Computed values

ThAsTe in P21/c
functional: PBE
heat of formation: -1.17 eV per atom

KTi2F7 in P2/m
functional: r2SCAN+U
spin polarisation of the current along its most favourable direction: 0.0 %
max. AM spin splitting: 0.00 eV
avg. altermagnetic splitting ΔE$_{avg}$: 0.000 eV

NaIn$_{3}$S$_{4}$ in I422, tetragonal
functional: r2SCAN+rVV10
net magnetic moment μ: 0.00 μB per atom

LiBePO$_{4}$ in I-4, tetragonal
functional: a fit to the RPA's screening (on r2SCAN's bands)
inverse range of the dielectric screening: 1.45 Å⁻¹

PtSc$_{2}$MoO$_{6}$ in Cmmm, orthorhombic
functional: r2SCAN
density ρ: 6.79 g/cm³
decomposition energy (negative if stable): 334 meV atom⁻¹
cohesive energy: 6.10 eV per atom

KCuPdSe$_{5}$ in P2$_{1}$/m, monoclinic
functional: r2SCAN
mean atomic volume: 24.9 Å3/atom

Tl$_{3}$MoCl$_{5}$ in Pc, monoclinic
functional: r2SCAN+U+rVV10
net magnetic moment μ: 0.00 μB per atom

Li$_{3}$Fe$_{2}$O$_{5}$ in C2/m, monoclinic
functional: PBE+U
calculated band gap E$_{g}$: 0.60 eV

ZnZrTa$_{2}$O$_{8}$ in P2, monoclinic
functional: r2SCAN
net magnetic moment μ: 0.00 μB per atom

TlV3O6(SeO3)2 in P63
functional: r2SCAN+rVV10
calculated band gap E$_{g}$: 2.80 eV

orthorhombic CaHfO$_{3}$ in Pnma, orthorhombic
functional: HSE06
heat of formation: -3.46 eV per atom
lab value: formation enthalpy = -433 kcal/mol (298 K)

Cs$_{2}$AuTaSe$_{4}$ in Fddd, orthorhombic
functional: PBE
calculated minimum vertical gap between the valence and conduction bands: 1.86 eV

CaLaFeH$_{5}$ in Imm2, orthorhombic
functional: r2SCAN
mean atomic volume: 11.5 Å3/atom

LiVF$_{3}$ in R3c, rhombohedral
functional: PBE
density ρ: 3.37 g/cm³
decomposition energy (negative if stable): 95 meV atom⁻¹
cohesive energy: 4.73 eV per atom

Cs$_{2}$MoF$_{6}$ in P-3m1, trigonal
functional: PBE
site magnetic moment (max.): 1.06 μB
net magnetization: 0.13 T
FM stabilisation energy against the most favourable competing order: 1 meV per magnetic atom

Sr$_{5}$CaPb$_{3}$ in Imm2, orthorhombic
functional: r2SCAN
mean atomic volume: 42.4 Å3/atom

LuInTe2 in P63/mmc
functional: r2SCAN+rVV10
net magnetic moment μ: 0.00 μB per atom

La$_{2}$MoO$_{6}$ in C2/m, monoclinic
functional: HSE06
calculated band gap E$_{g}$: 2.63 eV
lab value: La2MoO6 (I-42m): band gap = 3.65 eV (powder, absorption edge from reflection spectrum)

RbTa(PO$_{4}$)$_{2}$ in R-3, rhombohedral
functional: r2SCAN
density ρ: 4.07 g/cm³
decomposition energy (negative if stable): 5 meV atom⁻¹
cohesive energy: 5.85 eV per atom

NiV$_{3}$S$_{6}$ in P1, triclinic
functional: r2SCAN
remark: metallic, and in good metals electrons carry most of the heat
Debye average elastic wave velocity (v$_{m}$): 3.74 km s⁻¹
maximum speed of sound in any direction: 6.35 km s⁻¹
min. single-crystal sound speed (all directions): 3.02 km s⁻¹
acoustic impedance Z (polycrystal): 22.8 MRayl
amorphous limit of the lattice thermal conductivity at room temperature from the Cahill model: 0.94 W/(m K)

V$_{3}$Re$_{3}$FeSi in R3m, rhombohedral
functional: r2SCAN
site magnetic moment (max.): 0.77 μB
net magnetization: 0.00 T
magnitude of the spin polarization at the Fermi level: 0.0 %
FM stabilisation energy against the most favourable competing order: -2.3 meV per magnetic atom

MgV$_{2}$O$_{4}$ in I4$_{1}$/a, tetragonal
functional: r2SCAN+U
spin polarisation of the current along its most favourable direction: 0.0 %
max. AM spin splitting: 0.00 eV
avg. altermagnetic splitting ΔE$_{avg}$: 0.000 eV
E(lowest non-altermagnetic order) − E(lowest altermagnetic order): -2.8 meV per magnetic atom

matlockite-type BiOI
functional: r2SCAN+rVV10
mean atomic volume: 24.5 Å3/atom
lab value: volume = 24.16 Å³/atom (diffraction)

Hg$_{2}$Zn$_{2}$OF$_{6}$ in Fd-3m, cubic
functional: DD-r2SCANH with spin-orbit coupling
smallest vertical gap relative to the band gap E$_{g}$, both from DD-r2SCANH: 0.00 eV

KLiZnCl4 in I222
functional: r2SCANh
heat of formation: -1.87 eV per atom

(C2H10N2)(Br2)Br2 in C2/c
functional: r2SCAN+rVV10
heat of formation: -0.38 eV per atom

UB$_{2}$C in R-3m, rhombohedral
functional: PBE
net magnetic moment μ: 0.45 μB per atom

Na$_{2}$CaPaF$_{9}$ in P4/mmm, tetragonal
functional: r2SCAN
density ρ: 4.75 g/cm³
decomposition energy (negative if stable): 101 meV atom⁻¹
cohesive energy: 5.14 eV per atom

Cs$_{3}$LiPb$_{4}$ in Cmcm, orthorhombic
functional: r2SCAN
density ρ: 5.94 g/cm³
cohesive energy: 2.27 eV per atom

NaCl-type DyS
functional: r2SCAN+rVV10
density ρ: 7.82 g/cm³
N(E$_{F}$): 0.41 per eV per atom

UAu$_{2}$Si$_{2}$ in I4/mmm, tetragonal
functional: PBE
heat of formation: -0.25 eV per atom

Bi2IrI3 in C2/m
functional: r2SCAN+rVV10
net magnetic moment μ: 0.00 μB per atom